DFT results

BEEF-vdW predicts that WSSe (#160) (+1.5% biaxial strain in (0001), no Poisson relaxation) has a theoretical smallest direct gap of 1.507 eV. Experiment gives WSSe (alloy, P63/mmc) an optical gap of 1.77 eV (1 layer, micro-photoluminescence peak).
PBEsol predicts that Zn2AlBiO6 (#146) ((11-20) in-plane biaxial strain of -1%) (remark: doubtful) has a mean electronic relative permittivity of 5.764 and a long-wavelength refractive index (mean over directions) of 2.401.